DFT results

Task: estimate the r2SCAN+rVV10 result for tetragonal NaLiBr2 (space group I-42d).
Answer: distance to the next valence band 0.02 eV

Q: What does r2SCAN+rVV10 shifted to the HSE06 gap give for triclinic C12H12I3N2Sb (space group P-1)?
A: The refractive index at long wavelengths is 2.04, the electronic permittivity is 4.15, the refractive index at 589 nm is 2.17, the birefringence at long wavelengths is 0.222, the birefringence at 589 nm is 0.307 and the Abbe number is 9.1.

Q: What does r2SCAN give for monoclinic Ra2CaAmO6 (space group P21/c)?
A: The energy above hull is 0.0 meV/atom, the cohesive energy is 5.26 eV/atom, the density is 8.31 g/cm³ and the formation energy with spin-orbit coupling is -2.916 eV/atom.

Q: What does r2SCAN give for cubic bismuth pyrotitanate (space group Fd-3m)?
A: The electrons per atom (filled shells, O 2p) is 5.0 and the band centre from the valence band top (filled shells, O 2p) is -2.31 eV.

Q: What does r2SCAN+U+rVV10 give for monoclinic TlMnSnBr5 (space group C2/c)?
A: The field gradient Vzz (Sn) is -8.19 ×10²¹ V/m² and the field gradient's asymmetry (Sn) is 0.08.

Q: What does r2SCAN give for orthorhombic Sr2In3 (space group Cmce)?
A: The absorption of a small sphere in water (400 to 700 nm) is 20 μm²/μm³ and the absorption of a small sphere in water (700 to 1350 nm) is 4.6 μm²/μm³.

Task: estimate the r2SCAN+rVV10 result for triclinic C14H15NO (space group P-1).
Answer: electrons per atom (filled shells, N 2p) 3.3 and band centre from the valence band top (filled shells, N 2p) -3.64 eV

Q: What does r2SCAN+rVV10 give for triclinic C22H16CoN14S2 (space group P-1)?
A: The field gradient Vzz (Co) is 11.8 ×10²¹ V/m², the field gradient's asymmetry (Co) is 0.42, the quadrupole coupling size (Co) is 120 MHz, the highest NQR line (Co) is 25.2 MHz, the field gradient Vzz (S) is 21.5 ×10²¹ V/m² and the field gradient's asymmetry (S) is 0.03.

Task: estimate the r2SCAN result for YCo2Ga (space group Pmma).
Answer: field gradient Vzz (Y) 4.49 ×10²¹ V/m², field gradient's asymmetry (Y) 0.58, field gradient Vzz (Ga) 5.00 ×10²¹ V/m², field gradient's asymmetry (Ga) 0.49, quadrupole coupling size (Ga) 20.7 MHz and highest NQR line (Ga) 10.7 MHz

Q: What does r2SCAN+rVV10 give for triclinic C6H20CuN10 (space group P-1)?
A: The formation energy is -0.09 eV per atom.

Task: estimate the r2SCAN+rVV10 result for monoclinic C13H11NOS (space group P21).
Answer: nearest neighbours (H–N) 1.02 Å, nearest neighbours (C–H) 1.08 Å, nearest neighbours (C–O) 1.23 Å, nearest neighbours (C–C) 1.37 Å and nearest neighbours (C–S) 1.71 Å

Q: What does r2SCAN give for monoclinic C2AS (space group P21)?
A: The bulk modulus is 109 GPa.
Experimentally, Ca2Al2SiO7 (alloy, P-421m) has a bulk modulus of 106.1 GPa (synchrotron X-ray diffraction).

Q: What does r2SCAN+rVV10 give for rhombohedral TlAgB2Br8 (space group R-3)?
A: The energy above hull is 10 meV/atom, the cohesive energy is 3.10 eV/atom, the density is 5.10 g/cm³ and the formation energy with spin-orbit coupling is -0.582 eV/atom.

Q: What does r2SCAN give for hexagonal SrZnIn (space group P63/mmc)?
A: The nearest neighbours (Zn–In) is 2.77 Å and the nearest neighbours (Sr–Zn) is 3.46 Å.

Q: What does r2SCAN+rVV10 give for rhombohedral InZrTe2 (space group R3m)?
A: The formation energy is -0.72 eV per atom.

Task: estimate the HSE06 result for Fr2Ag2ZrSe4 (space group C222).
Answer: calculated band gap 2.63 eV

Task: estimate the r2SCAN+rVV10 result for Cr2Se2ICl (space group Pmm2).
Answer: hole mass within layers 0.32 m_e, hole density of states mass 0.68 m_e, effective density of valence states at 300 K 1.4e+19 per cm³, distance to the next valence band of its spin 0.00 eV and distance to the valence top of the other spin 0.06 eV

Q: What does r2SCAN give for tetragonal palladium sulfide (space group P42/mmc)?
A: The resistivity times mean free path along worst axis is 520 ×10⁻¹⁶ Ω m².

Q: What does r2SCAN give for trigonal lithium hexafluorohafnate (space group P-31m)?
A: The bulk modulus is 67 GPa.

Q: What does r2SCAN give for orthorhombic La2Pt5Zn5 (space group Pmmm)?
A: The reflectance (450 nm) is 45 %, the reflectance (550 nm) is 57 %, the reflectance (633 nm) is 62 % and the reflectance (650 nm) is 63 %.

Task: estimate the r2SCAN shifted to the HSE06 gap result for orthorhombic Cs2AuIF8 (space group Immm).
Answer: refractive index at 589 nm (along a) 1.50, refractive index at 589 nm (along b) 1.73 and refractive index at 589 nm (along c) 1.74

Task: estimate the r2SCAN result for cubic YCu4In (space group F-43m).
Answer: volume 15.4 Å³ per atom

Task: estimate the r2SCAN shifted to the HSE06 gap + spin-orbit coupling result for monoclinic KBiSn2F8 (space group P2/m).
Answer: onset of direct absorption at 1 per μm 3.44 eV, calculated onset above band gap 0.13 eV, onset of direct absorption at 10 per μm 4.40 eV, direct absorption at 589 nm 0.00 per μm and efficiency of an ideal solar cell 0.5 μm thick by direct absorption 1.5 %

Q: What does r2SCAN + spin-orbit coupling give for rhombohedral chromium carbodiimide (space group R-3c)?
A: The magnetic anisotropy constant is -0.14 MJ/m³, the magnetic anisotropy energy is -0.055 meV per magnetic atom and the spin magnetisation is 0.57 T.

Q: What does r2SCAN give for monoclinic PbGaNbO5 (space group C2/c)?
A: The calculated least direct gap with spin-orbit coupling is 2.63 eV.

Q: What does r2SCAN give for rhombohedral sodium beta-alumina (space group R3m)?
A: The mean electron effective mass is 0.47 electron masses.

Task: estimate the r2SCAN result for tetragonal SrRuSn3 (space group I4mm).
Answer: plasma frequency 3.63 eV, rms Fermi velocity 4.04 ×10⁵ m/s, resistivity times mean free path 16.7 ×10⁻¹⁶ Ω m², lowest plasma frequency 3.53 eV, highest plasma frequency 3.83 eV and resistivity times mean free path along best axis 16.2 ×10⁻¹⁶ Ω m²

Task: estimate the r2SCAN result for tetragonal Hf2Fe5GeB2 (space group P4/mbm).
Answer: mean Bader basin volume (Hf) 12.2 Å³, mean Bader basin volume (Fe) 11.7 Å³, mean Bader basin volume (Ge) 15.6 Å³ and mean Bader basin volume (B) 9.1 Å³

Q: What does r2SCAN give for Y3Ag4SnS8 (space group R-3m)?
A: The colour CIELAB (L*) is 56, the colour CIELAB (a*) is 5, the colour CIELAB (b*) is -2 and the colour CIELAB (C*) is 5.

Q: What does r2SCAN give for orthorhombic Sc5Mg4Zn2 (space group Pbam)?
A: The states at the Fermi level is 0.87 per eV per atom.

Q: What does r2SCAN+rVV10 give for rhombohedral Rb3Ce3CrSe8 (space group R-3m)?
A: The plasma frequency is 0.12 eV, the rms Fermi velocity is 0.11 ×10⁵ m/s, the resistivity times mean free path is 540 ×10⁻¹⁶ Ω m², the lowest plasma frequency is 0.01 eV, the highest plasma frequency is 0.14 eV and the resistivity times mean free path along best axis is 366 ×10⁻¹⁶ Ω m².

Q: What does r2SCAN give for triclinic Ta4RuRh5 (space group P-1)?
A: The states at Fermi level with spin-orbit coupling is 0.71 per eV per atom and the cohesive energy with spin-orbit coupling is 6.77 eV/atom.